{"compound": "1T'-TaTe2", "system": "(001)-plane biaxial strain: -1%", "observed": "unstrained TaTe2 (C2/m): band gap 0 eV (metallic, no gap)", "method": "DFT-LDA", "calculated band-gap energy [eV]": 0.00}